First-principles data

Al7AsSb6 (No. 119) by HSE06 hybrid DFT → theoretical minimum vertical band gap 1.562 eV, Hill shear modulus 34.00 GPa, aggregate Young's modulus Y (VRH) 85.42 GPa, elastic stiffness c11 109.6 GPa, elastic stiffness c12 23.45 GPa, elastic stiffness c13 42.39 GPa
W2MoS2Se2Te2 (No. 156), (0001)-plane biaxial strain: -1.5% by rev-vdW-DF2 (remark: doubtful: the gap is so narrow that the bands may be crossed or inverted) → theoretical minimum vertical band gap 0.507 eV
AlS (I4/mmm) by SCAN → theoretical minimum vertical band gap 1.758 eV
C10H6Se2 (No. 2), (001)-plane biaxial strain: +2% by r2SCAN meta-GGA → theoretical minimum vertical band gap 2.655 eV
ilmenite-type zinc metasilicate, (10-10) plane strained biaxially by +2%, remaining dimensions unchanged by HSE06 hybrid DFT → theoretical minimum vertical band gap 5.583 eV, E(ε) − E(0) 9.527 meV per atom, half-trace of the in-plane stress tensor (compression negative) 8.354 GPa
C2H12Tl2N2 (No. 14) by DFT-LDA → theoretical minimum vertical band gap 3.334 eV
cubic silicon nitride, +1.6% [110] uniaxial strain by HSE06 hybrid DFT → theoretical minimum vertical band gap 4.518 eV, harmonic mean of the directional hole effective masses 0.711 m_e, E(ε) − E(0) 4.177 meV per atom, uniaxial stress (tension positive) 10.36 GPa [measured: unstrained Si3N4 (Fd-3m): band gap 4.85 eV (powder, soft X-ray emission and absorption)]
InSc3N4 (Imm2), on the lattice of GaSc3N4 by HSE12s → theoretical minimum vertical band gap 3.191 eV
NaBeP (No. 194) by HSE06 hybrid DFT → theoretical minimum vertical band gap 2.575 eV
LaTaN2O (No. 154) by AM05 → theoretical minimum vertical band gap 1.327 eV [measured: LaTaN2O (alloy, Imma): band gap 2.0 eV (optical measurement)]
weberite-type La3NbO7 (No. 62), (100) plane strained biaxially by +2.4%, remaining dimensions unchanged by HISS → theoretical minimum vertical band gap 5.242 eV, harmonic mean of the directional hole effective masses 2.718 m_e
barium dititanate (BaTi2O5) (No. 62), +0.8% [010] uniaxial strain by HSE06 hybrid DFT → theoretical minimum vertical band gap 4.650 eV
barium molybdate (BaMoO4) (No. 88), at a pressure of 16 GPa by DSH → theoretical minimum vertical band gap 6.718 eV [measured: BaMoO4 (scheelite, I41/a) at ambient pressure: optical gap 4.47 eV (powder, ball-milled 30 min at 850 rpm, crystallite size 27 nm, UV-Vis absorption)]
SrAg2S2 (No. 141) by r2SCAN meta-GGA → theoretical minimum vertical band gap 2.473 eV
Ba2SnTe3 (No. 15), (001)-plane biaxial strain: -1.5% by HSE06 hybrid DFT → theoretical minimum vertical band gap 2.276 eV, E(ε) − E(0) 2.999 meV per atom, half-trace of the in-plane stress tensor (compression negative) -0.931 GPa
Cu2CdSiS3Se (Cm) by HSE06 hybrid DFT → theoretical minimum vertical band gap 2.117 eV